DFT results

| compound | symmetry | system | method | result | experimental value |
|---|---|---|---|---|---|
| Sc4Pt2PdNi | R-3m | at 4 GPa | r²SCAN | mean atomic volume 17 Å^3/atom | - |
| Ba3Nb2TiO9 | P-3m1 | - | PBEsol | second-order elastic constant C33 309.4 GPa; second-order elastic constant C44 110.0 GPa; isotropic Poisson ratio (VRH) 0.260; speed of sound (longitudinal, polycrystalline) 6.945 km/s; transverse wave speed c_T in a polycrystalline solid 3.958 km/s; Debye temperature derived from elastic moduli 554.3 K | - |
| HgMn3S2Te2 | Cm | on the lattice of HgZn3S2Te2 | r²SCAN | calculated band-gap energy 0.0 eV | - |
| NaInAs | C2/m | -0.5% biaxial strain in the (001) plane | PBEsol | density of states N(E) averaged over approximately E_F ± 0.2 eV 0.096 states/eV per atom; E_strain 0.231 meV/atom; half-trace of the in-plane stress tensor (compression negative) -0.257 GPa | - |
| ordered Sn0.5Ge0.25Si0.25N | I-4 | - | r²SCAN | mass density 5.917 g/cc; average nearest-neighbor distance 1.970 Å; a-axis length 5.416 Å; c 7.543 Å; mean distance between the tin site and the 4 closest atoms 2.577 Å | - |
| MnPd3 | P63/mmc | - | PBEsol | total magnetic moment per atom 1.2 Bohr magnetons per atom | - |
| MgZn5Se2Te4 | P3m1 | - | PBEsol | calculated E_g^dir 0.694 eV | - |
| TiCo2PtAl2 | Amm2 | on the lattice of TiCo2NiAl2 | LDA | calculated band-gap energy 0.0 eV | - |
| ordered Ba0.5Sr0.5CuO4 | P1 | - | r²SCAN | formation energy from the elements -1.3 eV/atom | - |
| Ba5Bi2O2 | P4/mmm | - | SCAN | mean atomic volume 34 Å^3/atom | - |
| ScIr2Ga4 | R-3m | - | MACE-MPA-0 (machine-learned potential) | mean atomic volume 16 Å^3/atom | - |
| Ga2B2N3As | Imm2 | - | HSE06 | calculated band-gap energy 2.6 eV | - |
| CSe2 | P42/mnm | at 2 GPa | B3LYP | calculated band-gap energy 2.6 eV | - |
| wurtzite indium phosphide | P63mc | - | r²SCAN | electron band mass 0.08 m_0 | InP (P63mc): electron mass 0.093 m_e (nanostructure, in the basal plane, magneto-photoluminescence up to 29 T) |
| Cu2Sn2Te3 | P21/c | - | PBEsol | a-axis length 6.558 Å; b lattice parameter 8.568 Å; c 7.124 Å; mass density 7.305 g/cc; average nearest-neighbor distance 2.699 Å; conventional-cell β 121.9 deg | - |
| yttrium monoselenide (YSe) | Fm-3m | on the lattice of YPo | LDA | density of states N(E) averaged over approximately E_F ± 0.2 eV 0.716 states/eV per atom; mean Fermi speed 6.322 10⁵ m/s | - |